Simulation summary

formula  symmetry  case  functional  remark  result  measured
Ag2CuSbTe4  I-42m, tetragonal  uniaxial [100] strain of +1%  PET-OMAD-S (machine-learned potential)  -  strain energy Es 0.163 meV/atom; stress along the uniaxial loading direction (positive for tension) 0.189 GPa  -
sodium potassium iodide NaK2I3  I4/mmm, tetragonal  -  PET-MAD-S 1.6 (machine-learned potential)  -  elastic stiffness constant C44 5.35 GPa; Poisson's ratio (Voigt–Reuss–Hill average) 0.254; polycrystalline P-wave velocity 2.724 km s⁻¹; shear sound speed (polycrystalline) 1.563 km s⁻¹; Debye temperature from elastic wave velocities 150.4 K  -
γ-CsPbI3  Pnma  -1% biaxial strain in the (001) plane  DD-RSH-CAM  -  computed minimum direct energy gap 3.866 eV  -
Ca2CuZn3 intermetallic  R-3m, rhombohedral  -  r2SCAN  -  ρλ along the c-axis 14.44 10⁻¹⁶ Ω m²  -
Cd5SeTe4  R3m, rhombohedral  -  PET-OMat-S (machine-learned potential)  without LO-TO splitting  ω_max(Γ) 172 cm-1  -
BaPt2In  R-3m  -  MS1  -  E_f -0.68 eV per atom  -
francium gold copper selenide FrAu2CuSe2  C2/m, monoclinic  uniaxial [010] strain of -1%  r²SCAN+D3(BJ)-ATM+SOC  -  atomic volume 30.9 A^3/atom  -
iridium oxide IrO3  R-3c, rhombohedral  -  LDA  doubtful: it includes the strain energy of another functional's geometry  E_f -0.97 eV per atom  -
strontium lead oxide Sr2PbO4  Pbam, orthorhombic  -  GW (G0W0@PBEsol)  -  computed minimum direct energy gap 2.589 eV  optical gap 1.75 eV (roughly, at room temperature, by diffuse reflectance, on a powder)
Cu3PSe4  P-43m, cubic  -  PBEsol  without LO-TO splitting  ω_max(Γ) 308 cm-1  -
strontium iridium copper carbide Sr2IrCuC  P4/mmm, tetragonal  -  PBEsol  -  E_f -0.03 eV per atom  -
CuGe4SSe4  R3m, rhombohedral  -  r2SCAN  doubtful: it relaxed to a cell whose proportions differ from the given one's by over 8%  K0 30 GPa  -